compound	symmetry	case	experiment	theory	remark	result
B2 CoGa	Pm-3m	+1% uniaxial strain along [001]	-	SG4	doubtful: the average over energy may be far from the value at the Fermi level itself, and can even change the other way	D(E) averaged from about 0.2 eV below to about 0.2 eV above EF 0.674 states/eV per atom; average Fermi velocity 2.703 10⁵ m/s
Ti3Zn	P63/mmc	-	-	r²SCAN	-	volumetric mass density 5.383 g/cm³; average nearest-neighbor distance 2.764 Å; cell length a 5.649 Å; unit-cell edge length c 4.665 Å; average Zn-site bond length (12 nearest neighbors) 2.823 Å
MgZn2Se2Te	Cm	-	-	r²SCAN	-	cell length a 13.83 Å; unit cell dimension b 4.188 Å; unit-cell edge length c 5.924 Å; volumetric mass density 4.710 g/cm³; average nearest-neighbor distance 2.507 Å; β angle of the conventional unit cell 115.1 °
ordered Cs0.5Rb0.5GaO2	I-4	-	-	MACE-MPA-0 (machine-learned potential)	-	incompressibility 61 GPa
In3SbSe2	I4/mmm	+0.8% uniaxial strain along [110]	-	GGA-PBEsol	-	cell length a 4.194 Å; unit-cell edge length c 17.43 Å; volumetric mass density 6.759 g/cm³; average nearest-neighbor distance 2.834 Å; minimum distance from In to its nearest neighbors 2.776 Å; distance from In to its farthest first-shell neighbor 2.981 Å
LaLuScCu3	I4/mmm	-	-	HISS	-	calculated band gap Eg 0.00 eV
ZrPt5As	P4/mmm	-	-	PET-OMat-S (machine-learned potential)	without LO-TO splitting	ω_max(Γ) 226 1/cm
CrTiSi2C4	P3m1	-	-	r²SCAN	-	magnetization M 0.25 μB/atom
PbSn4SeTe4	I4mm	-	-	r²SCAN	without LO-TO splitting	ω_max(Γ) 148 1/cm
ZrTiPtSe6	P3m1	-	-	rVV10	-	D(E) averaged from about 0.2 eV below to about 0.2 eV above EF 0.267 states/eV per atom; Hill-averaged shear modulus GH 24.04 GPa; polycrystalline Young's modulus (Hill) 60.27 GPa; single-crystal elastic constant C11 115.9 GPa; single-crystal elastic constant C12 32.32 GPa; single-crystal elastic constant C13 18.71 GPa
RbBiIn2Cl6	R3	-	-	HSE	without LO-TO splitting	ω_max(Γ) 246 1/cm
VReS3Se	P3m1	-	-	rVV10	-	single-crystal elastic constant C33 77.78 GPa; single-crystal elastic constant C44 16.01 GPa; Poisson's ratio (Hill) 0.262
Ti2AgAl3	Cmmm	+1.5% biaxial strain in the (010) plane	-	HSE12	without LO-TO splitting	ω_max(Γ) 326 1/cm
BP	P-6m2	-	BP (F-43m): band gap 2.0 eV (300 K)	GFN1-xTB (tight binding)	-	calculated band gap Eg 0.70 eV
YPd4CuGa2	P4/mmm	-	-	r²SCAN	-	volumetric mass density 9.468 g/cm³; average nearest-neighbor distance 2.690 Å; cell length a 4.416 Å; unit-cell edge length c 6.453 Å; average Pd-site bond length (13 nearest neighbors) 2.869 Å
Pb3Se4	C2/m	on the lattice of Sn3Se4	-	HSE	-	D(E) averaged from about 0.2 eV below to about 0.2 eV above EF 0.361 states/eV per atom